Within r2SCAN meta-GGA, Sr₆Se₃TeS₂ (space group #12) (on the lattice of Ba6Se3TeS2) is found to have a computed minimum direct energy gap of 2.843 eV.

Cr3IrN (space group Pm-3m) was studied in DFT-LDA, where its density of states N(E) averaged over approximately EF ± 0.4 eV equals 1.186 states/eV per atom.

TaAu₄ (space group #87) was studied in r2SCAN meta-GGA, where its density of states N(E) averaged over approximately EF ± 0.2 eV equals 0.651 states/eV per atom.

Within r2SCAN meta-GGA, KNa₂VO₄ (space group #121) (remark: without LO-TO splitting) is found to have a maximum zone-center phonon frequency (no LO-TO splitting) of 832 1/cm.

TiV₂Ru (space group #216) was studied in SevenNet-0 (machine-learned potential), where its enthalpy of formation equals -0.34 eV per atom.

Ga4BAs5 (space group I-4m2) (on the lattice of Ga4BP5) was studied in PET-OMat-S+D3(BJ) (machine-learned potential) (remark: without LO-TO splitting), where its maximum zone-center phonon frequency (no LO-TO splitting) equals 634 1/cm.

ordered Mg₀.₅Zn₀.₅Te (space group #115) (4 + 4 superlattice) was studied in PET-OMAD-S (machine-learned potential), where its mean atomic volume equals 30.5 Å³/atom.

Within HSE06 hybrid DFT, BaSbO₃ (space group #12) is found to have a computed minimum direct energy gap of 2.812 eV. As measured, BaSbO3 (breathing-distorted cubic perovskite, Fm-3m) has a smallest direct gap of 2.54 eV (powder, 300 K, diffuse reflectance spectroscopy).

ordered Mg₀.₅Zn₀.₂₅Cd₀.₂₅Te (space group #6) (+2.4% biaxial strain in the (001) plane, other dimensions held) was studied in rev-vdW-DF2, where its computed minimum direct energy gap equals 1.179 eV.

Cu3AlS4 (space group I-42m) (+1.5% uniaxial strain along [001]) was studied in r2SCAN meta-GGA (remark: without LO-TO splitting), where its maximum zone-center phonon frequency (no LO-TO splitting) equals 428 1/cm.

Within r2SCAN0, antimony pentaselenide (space group #43) is found to have a computed minimum direct energy gap of 2.939 eV.

Within DFT-LDA, Ba₂CdCu (space group #160) (remark: doubtful: it includes the strain energy of another functional's geometry) is found to have an enthalpy of formation of -0.08 eV per atom.